Calculated properties

GaNi7 (space group No. 225)
functional: DFT-r2SCAN
average volume per atom: 10.8 Å^3/atom

Cu2AgCsCl4 (space group No. 23)
functional: r2SCAN+rVV10
average volume per atom: 27.4 Å^3/atom

NbO (space group No. 221)
functional: DFT-r2SCAN
average volume per atom: 12.5 Å^3/atom
observed: volume = 12.44 Å³/atom (diffraction)

CaMgPd (space group Pnma)
functional: DFT-r2SCAN
average volume per atom: 22.4 Å^3/atom

Y6TeO12 (space group R-3)
functional: r2SCAN+rVV10
average volume per atom: 13.5 Å^3/atom

Sc3Pt4In (space group Pmma)
functional: DFT-r2SCAN
average volume per atom: 17.7 Å^3/atom

Ag2Mg3Ba (space group No. 63)
functional: DFT-r2SCAN
average volume per atom: 26.4 Å^3/atom

Y2Mo2C3 (space group C2/m)
functional: DFT-r2SCAN
average volume per atom: 14.8 Å^3/atom

Ir2La2Ge (space group No. 15)
functional: DFT-r2SCAN
average volume per atom: 22.1 Å^3/atom

CoAl3O6 (space group R3)
functional: DFT-r2SCAN
average volume per atom: 8.5 Å^3/atom

SnPt3K2Se6 (space group No. 164)
functional: DFT-r2SCAN
average volume per atom: 27.3 Å^3/atom

pyrite-type NiAs2 (space group No. 205)
functional: DFT-r2SCAN
average volume per atom: 15.8 Å^3/atom
observed: volume = 16.01 Å³/atom (diffraction)

HfTe4 (space group No. 124)
functional: DFT-r2SCAN
average volume per atom: 32.3 Å^3/atom

In3PS3 (space group No. 36)
functional: DFT-r2SCAN
average volume per atom: 27.0 Å^3/atom

Ni4Sc3Si4 (space group No. 71)
functional: DFT-r2SCAN
average volume per atom: 14.1 Å^3/atom

V4NiCuO12 (space group No. 5)
functional: r2SCAN+U
average volume per atom: 13.0 Å^3/atom

BaCu2Se2 (space group I4/mmm)
functional: DFT-r2SCAN
average volume per atom: 21.5 Å^3/atom
observed: volume = 21.52 Å³/atom (diffraction)

ZnV2C MAX phase
functional: DFT-r2SCAN
average volume per atom: 11.8 Å^3/atom

Al2CaSb2O7 (space group No. 148)
functional: DFT-HSE06
average volume per atom: 15.1 Å^3/atom

TaLaBa2O6 (space group No. 12)
functional: r2SCAN0
average volume per atom: 16.0 Å^3/atom

Bi2O2(SO4) (space group C2/c)
functional: DFT-HSE06
average volume per atom: 13.3 Å^3/atom

Sc5GeTe5 (space group No. 12)
functional: r2SCAN+rVV10
average volume per atom: 26.2 Å^3/atom

LaZrSbO6 (space group Pna21)
functional: r2SCANh
average volume per atom: 13.4 Å^3/atom

GaBaK (space group No. 164)
functional: DFT-PBEsol
average volume per atom: 47.1 Å^3/atom